{"formula": "Y6Al2N", "sg": "Fm-3m", "xc": "r2SCAN", "volume [Å³ per atom]": 24.6}
{"formula": "TiV2C2", "sg": "R-3m", "xc": "r2SCAN", "volume [Å³ per atom]": 10.6}
{"formula": "Lu2UO6", "sg": "P2/c", "xc": "r2SCAN", "volume [Å³ per atom]": 12.1}
{"formula": "CrTa3S6", "sg": "P6322", "xc": "r2SCAN+rVV10", "volume [Å³ per atom]": 17.3}
{"formula": "Sr3PrMn2O8", "sg": "Amm2", "xc": "r2SCAN", "volume [Å³ per atom]": 13.1}
{"formula": "LiFeSi", "sg": "Pmmn", "case": "nonmagnetic calculation", "xc": "r2SCAN", "volume [Å³ per atom]": 12.6}
{"formula": "Ag2CdSiS4", "sg": "Pc", "xc": "r2SCAN", "volume [Å³ per atom]": 22.3}
{"formula": "AgIn3As2Te2", "sg": "P-4m2", "xc": "r2SCAN+rVV10", "volume [Å³ per atom]": 30.7}
{"formula": "LiZr3Te6", "sg": "P-3m1", "xc": "rev-vdW-DF2", "volume [Å³ per atom]": 27.8}
{"formula": "SrNi2As2", "sg": "I4/mmm", "xc": "r2SCAN", "volume [Å³ per atom]": 18.1}
{"formula": "Cd4BeTe5", "sg": "Imm2", "xc": "r2SCAN+rVV10", "volume [Å³ per atom]": 31.9}
{"formula": "Ti3Sn7O20", "sg": "Cmmm", "xc": "HSE06", "volume [Å³ per atom]": 11.5}
{"formula": "langasite-type Sr3Al3NbSi2O14", "xc": "HSE06", "volume [Å³ per atom]": 12.8}
{"formula": "CdBe2Se3", "sg": "Cmc21", "xc": "r2SCAN+rVV10", "volume [Å³ per atom]": 20.1}
{"formula": "Ba6Ti7Ta9O42", "sg": "P3", "xc": "r2SCAN", "volume [Å³ per atom]": 13.2}
{"formula": "Hg2SiS4", "sg": "I-42m", "xc": "HSE06", "volume [Å³ per atom]": 25.0}
{"formula": "V6Mo5Fe", "sg": "Immm", "xc": "r2SCAN", "volume [Å³ per atom]": 14.0}
{"formula": "lanthanum yttriate (LaYO3)", "sg": "P3m1", "xc": "r2SCAN", "volume [Å³ per atom]": 15.0}
{"formula": "zirconium cobalt trihydride (ZrCoH3)", "sg": "Cmcm", "xc": "r2SCAN", "volume [Å³ per atom]": 8.0}
{"formula": "Pd3Zn5", "sg": "P4/mmm", "xc": "PBEsol", "volume [Å³ per atom]": 13.7}
{"formula": "Zr4TlC2", "sg": "Cmcm", "xc": "r2SCAN", "volume [Å³ per atom]": 17.5}
{"formula": "Ag3Mg2SbO6", "sg": "R-3c", "xc": "r2SCAN", "volume [Å³ per atom]": 12.9}
{"formula": "zirconium orthosilicate (ZrSiO4)", "sg": "I41/amd", "observed": "volume 10.88 Å³/atom (diffraction)", "xc": "r2SCAN", "volume [Å³ per atom]": 10.9}
{"formula": "PdAg2S", "sg": "Cmcm", "xc": "PBEsol", "volume [Å³ per atom]": 16.5}
{"formula": "Ac3Zn2Si4", "sg": "C2/m", "xc": "r2SCAN+rVV10", "volume [Å³ per atom]": 23.7}
{"formula": "CaCd7Te8", "sg": "F-43m", "xc": "r2SCAN+rVV10", "volume [Å³ per atom]": 35.7}
{"formula": "Ti6C4As", "sg": "Cmcm", "xc": "r2SCAN", "volume [Å³ per atom]": 11.9}
{"formula": "V5Ga2C3", "sg": "R-3m", "xc": "r2SCAN", "volume [Å³ per atom]": 11.2}
{"formula": "Ba2P6O17", "sg": "P21", "xc": "r2SCAN+rVV10", "volume [Å³ per atom]": 13.8}
{"formula": "AgScS2", "sg": "P-3m1", "xc": "r2SCAN", "volume [Å³ per atom]": 19.3}
{"formula": "Sc3MgAu4", "sg": "R-3m", "xc": "r2SCAN+rVV10", "volume [Å³ per atom]": 18.7}
{"formula": "MnRhZn6", "sg": "Fm-3m", "xc": "r2SCAN", "volume [Å³ per atom]": 13.6}